DFT results

Formula, Symmetry, Case, Method, Remark, Result, observed
Co4NiSi10, "C2/m, monoclinic", "neutral Si interstitial, supercell of 45 atoms", DFT (r2SCAN), -, DOS near EF (about ±0.4 eV) 0.204 states/eV per atom, -
Hf3Zr2SnO2, "C2, monoclinic", -, MACE-MPA-0 (machine-learned potential), doubtful: the cell and its end members may not have kept one structure, excess enthalpy over a mechanical mixture of P321 Hf3Zr3O2 and P321 Hf3Sn3O2 25.34 meV/atom, -
Pt3PO4F3, R3, "N substituting for O (4-fold site), 12.5% N", RPBE, -, total spin moment per cell 1 μ_B; largest on-site spin moment 0.148 μ_B, -
Y3InGa2N6, "Cm, monoclinic", -, PET-OMat-S (machine-learned potential), -, average volume per atom 13.0 Å³ per atom, -
SnGeSSe, "Pmc21, orthorhombic", "(110) surface, slab thickness = 14.6 Å", DFT-PBEsol, -, average nearest-neighbour interatomic distance 2.496 angstrom; vertical distance between the film's topmost and bottommost nuclei 12.89 angstrom; closest atom–atom distance 2.323 angstrom, -
graphite (C), P63/mmc, "sheet, 2 layers", r²SCAN+rVV10, without LO-TO splitting, highest-frequency Γ mode without LO–TO splitting 1600 cm^-1, -
beta-Ga2O3, "C2/m, monoclinic", "N at the O position (site 3 of 3), 5.56% N substitution", DFT-PBEsol, -, total spin moment per cell 1 μ_B; largest on-site spin moment 0.560 μ_B, -
alpha-MgH2, -, "(100) surface, slab thickness = 9.0 Å", HSE06@PBE, -, ionization potential 6.85 eV, -
BaSi, Cmcm, -, SCAN, doubtful: it includes the strain energy of another functional's geometry, formation energy per atom -0.48 eV atom⁻¹, "formation enthalpy -100 kJ/mol (give or take 0.03, by Knudsen effusion)"
Nb2TiMoS8, Pm, -, DFT (LDA), doubtful: it includes the strain energy of another functional's geometry, formation energy per atom -1.04 eV atom⁻¹, -
In4PN3, "P-43m, cubic", -, DFT-PBE, -, modulus of rigidity (Hill average) 41.89 GPa; Young's modulus (Voigt–Reuss–Hill average) 110.0 GPa; excess enthalpy over a mechanical mixture of F-43m InP and F-43m InN 120.0 meV/atom; νH 0.313; empirically predicted hardness HV 6.326 GPa; vL (polycrystal) 5.066 km/s, -
B4N3P, "P3m1, trigonal", -, DFT-PBEsol, -, cell parameter a 2.690 angstrom; c-axis length 9.117 angstrom; ρ 3.379 g/cm3; average nearest-neighbour interatomic distance 1.607 angstrom; closest atom–atom distance 1.560 angstrom, -
TiNbSiGe, "Cm, monoclinic", "Sc at the Ti position, site fraction 1/8", DFT-PBE, -, cell parameter a 8.907 angstrom; b-axis length 3.644 angstrom; c-axis length 4.661 angstrom; average distance from the dopant site to its 12 nearest neighbors 2.907 angstrom; change in average atomic volume 0.915 %, -
MoRh, "R-3m, rhombohedral", "neutral Rh-on-Mo antisite defect, in-plane biaxial strain of -1%, (0001) orientation (pseudocubic {111}), 32-atom simulation cell, Mo-rich growth conditions", PBEsol+D3(BJ)-ATM, -, ΔEf -0.37 eV, -
NbWTe4, "P-6m2, hexagonal", "neutral W-on-Te antisite defect (next to 3 W), 24 atoms per supercell, pure elements as reference", MACE-MPA-0 (machine-learned potential), doubtful: it includes the strain energy of another functional's geometry, ΔEf 3.81 eV, -
GaAlS3, "C2/m, monoclinic", "(001) surface, slab thickness = 13.8 Å", DFT-PBE, -, surface formation energy 0.57 J/m^2, -
WAl12, "Im-3, cubic", -, DFT-PBEsol, -, DOS near EF (about ±0.4 eV) 0.315 states/eV per atom, -
α-quartz SiO2, "P3221, trigonal", -, HSE06@PBE, -, computed direct band gap 7.971 eV, "SiO2 (P42/mnm): optical gap 8.75 eV (single crystal, 290 K, optical absorption threshold)"
Cd2Zn2Se3S, "Fmm2, orthorhombic", -, PET-OMat-S+D3(BJ) (machine-learned potential), -, B0 58 GPa, -
wurtzite GaP, "P63mc, hexagonal", "(10-10) surface, slab thickness = 13.5 Å", DFT-PBE, -, computed direct band gap 1.504 eV, "GaP (P63mc): band gap 2.19 eV (nanostructure, film, 10 K, photoluminescence excitation)"
In2AlPSb2, "Cm, monoclinic", "(010) surface, slab thickness = 4.4 Å", DFT-PBEsol, -, average nearest-neighbour interatomic distance 2.493 angstrom; vertical distance between the film's topmost and bottommost nuclei 3.121 angstrom; closest atom–atom distance 2.329 angstrom, -
InAlO3, R3c, -, DFT (LDA), -, average volume per atom 10.0 Å³ per atom, -
Ga2AlP3, "P3m1, trigonal", -, DFT-PBEsol, -, cell parameter a 3.853 angstrom; c-axis length 9.437 angstrom, -
In2GaAl3SbAs5, "Cm, monoclinic", -, DFT (r2SCAN), -, mean separation ⟨d⟩ between antimony and its 4 closest neighbors 2.648 angstrom; mean separation ⟨d⟩ between arsenic and its 4 closest neighbors 2.537 angstrom, -